beta-tin silicon, uniaxial strain ε = +3% along [110] by PBE -> cell volume per atom 15.4 A^3/atom; vs expt.: unstrained Si (Fd-3m): volume = 20.02 Å³/atom (298 K, diffraction)
scheelite-type NaO₄I, (001) in-plane biaxial strain of +3% by GLLB-SC -> CBM effective mass 0.89 m₀
MgZnSSe (space group P3m1), (0001) in-plane biaxial strain of +1% by r²SCAN -> cell volume per atom 23.0 A^3/atom
NaMgPO₃ (space group Cmcm) by r²SCAN -> cell volume per atom 12.8 A^3/atom
YBaCuRuO5 (space group P4mm) by SCAN -> near-Fermi-level density of states (DOS, window half-width ≈ 0.2 eV) 0.436 states/eV per atom, largest local spin magnetic moment μ_spin 0.000 μB
VMoN₂ (space group P4/mmm) by AM05 (remark: doubtful) -> largest local spin magnetic moment μ_spin 0.000 μB
wurtzite aluminum nitride (space group P6₃mc), +3% (0001) biaxial strain, out-of-plane dimension fixed by r2SCAN+D4 -> static k value 8.8; vs expt.: unstrained AlN (P63mc): static permittivity = 8.8 (298 K)
Hg2PI (space group P3m1) by PBE+D3(BJ) -> near-Fermi-level density of states (DOS, window half-width ≈ 0.2 eV) 0.065 states/eV per atom
hafnium trichloride (HfCl₃) (space group C2/m) by LDA (remark: doubtful: it includes the strain energy of another functional's geometry) -> enthalpy of formation -1.90 eV atom⁻¹; vs expt.: HfCl3 (phase not stated): formation enthalpy = -2.11 eV/atom (298 K)
Nb2AsP (space group Imm2), -2.25% biaxial strain in the (001) plane by PBEsol -> near-Fermi-level density of states (DOS, window half-width ≈ 0.2 eV) 0.185 states/eV per atom, strain energy E_s 18.44 meV atom⁻¹, mean biaxial stress (tension positive) -7.865 GPa
cubic CsPbCl3 (space group Pm-3m) by GW (G0W0@PBE) -> calculated band-gap energy 3.53 eV
TaNbC (space group P3m1) by PBEsol -> cell volume per atom 13.7 A^3/atom
HfTa₂Nb₄N₇ (space group Cm) by PBE -> minimum first-shell distance around Ta 2.118 angstrom, longest Ta–neighbour distance in the first coordination sphere 2.259 angstrom
CsRbMnH₆ (space group F-43m), at the lattice parameters of CsKMnH₆ by SCAN -> largest local spin magnetic moment μ_spin 3.041 μB
CrTaC2 (space group P4/mmm) by r2SCAN+rVV10 -> magnetic moment 0.62 μB/atom
MgAl2SnO6 (space group R32) by r²SCAN -> enthalpy of formation -2.64 eV atom⁻¹
PdAuSn₆Bi₂ (space group C2) by PBE -> near-Fermi-level density of states (DOS, window half-width ≈ 0.2 eV) 0.433 states/eV per atom
InGa6AlN8 (space group P-42m) by HSE06@PBE -> calculated min. direct gap 2.555 eV
hexagonal lanthana, (0001) in-plane biaxial strain of -3% by PBEsol -> lowest optical phonon frequency at Γ (imaginary shown as negative) 103.2 1/cm, ε_∞ (isotropic average) 4.852, n_avg (long-wavelength limit, mean over directions) 2.203, linear birefringence (e-ray index minus o-ray index) -0.049; vs expt.: unstrained La2O3 (P-3m1): electronic permittivity = 4 (refractive index squared), refractive index = 1.89 (at 2000 nm)
InScO₃ (space group C2/m), at the lattice parameters of InGaO₃ by HSE06 -> calculated band-gap energy 5.11 eV
tetragonal BaTiO3 (space group P4mm), +0.8% uniaxial strain along [001] by PBE -> avg. transverse strain ε_T -0.168 %
Ba₃Zr₂O₇ (space group I4/mmm) by PBEsol -> CBM effective mass 0.51 m₀
AlBiO₃ (space group R-3), (0001) in-plane biaxial strain of +2.4% by PBE+D3(BJ) -> calculated min. direct gap 3.179 eV
1T-SnSSe, at p = 3 GPa by HSE06 -> calculated min. direct gap 1.731 eV